Compound; Space group; System; Theory; Remark; Result; observed
ScHgZnAl; F-43m; -; DFT (PBEsol); without LO-TO splitting; highest optical phonon frequency at Γ 197 cm-1; -
FePd3Al4; P4/mmm; -; r2SCAN meta-GGA; without LO-TO splitting; highest optical phonon frequency at Γ 412 cm-1; -
copper indium ditelluride (CuInTe2); Pmn21; -; rev-vdW-DF2; doubtful: it includes the strain energy of another functional's geometry; total energy with respect to the I-42d structure 38.94 meV per atom; -
Li4BaP2; R-3m; -; PET-OMAD-S (machine-learned potential); -; formation enthalpy -0.82 eV per atom; -
strontium hexafluorogermanate (SrGeF6); Fm-3m; biaxial ε∥ = +1.2%, (111) plane; SevenNet-0 (machine-learned potential); -; volume per atom 19.2 Å^3/atom; -
LaPtSiN; P4/nmm; -; HSE06 hybrid DFT; -; volume per atom 16.5 Å^3/atom; -
tetragonal perovskite monostrontium ruthenate; I4/mcm; biaxial ε∥ = -1%, (110) plane; DFT (PBEsol); -; volume per atom 11.7 Å^3/atom; unstrained SrRuO3 (Pnma): volume = 12.08 Å³/atom (diffraction)
GaAl2P2Sb; Imm2; -; r2SCAN meta-GGA; without LO-TO splitting; highest optical phonon frequency at Γ 417 cm-1; -
epsilon-FeSi-type nickel monosilicide; -; biaxial ε∥ = -2%, (001) plane; DFT (PBEsol); -; lowest zone-centre optic mode frequency (negative when imaginary) 91.84 cm-1; -
ZnBe4S2Se3; Imm2; -; r2SCAN+D4; -; calculated minimum direct band gap 2.887 eV; -
BeLi2Br4; I-42m; -; r2SCAN meta-GGA; -; volume per atom 26.3 Å^3/atom; -
RbK2Ag3Sb2; R-3m; -; r2SCAN+D3(BJ)-ATM; doubtful: it includes the strain energy of another functional's geometry; formation enthalpy -0.43 eV per atom; -